Cr$_{2}$PdO$_{4}$ (I4$_{1}$/amd)
functional: r²SCAN+U
volume: 11 Å³ per atom

AgAsP$_{2}$S$_{6}$ (P$\bar{3}$1c)
functional: r²SCAN+rVV10
volume: 21 Å³ per atom

WKSbO$_{6}$ (Cmc2$_{1}$)
functional: r2SCAN
volume: 14 Å³ per atom

LiBeSO$_{4}$F (P2$_{1}$/m)
functional: HSE06
volume: 11 Å³ per atom

WO$_{3}$ (Cmcm)
functional: r²SCAN+rVV10
volume: 14 Å³ per atom
experimental value: WO3 (P21/c): volume 13.22 Å³/atom (diffraction)

ReLi$_{5}$O$_{6}$ (C2/m)
functional: r²SCANh
volume: 8 Å³ per atom
experimental value: volume 8.70 Å³/atom (diffraction)

LaNaSb$_{2}$ (P$\bar{6}$2m)
functional: r²SCAN+rVV10
volume: 34 Å³ per atom

MoWI$_{2}$Br$_{4}$ (Pmma)
functional: r²SCAN+U
volume: 36 Å³ per atom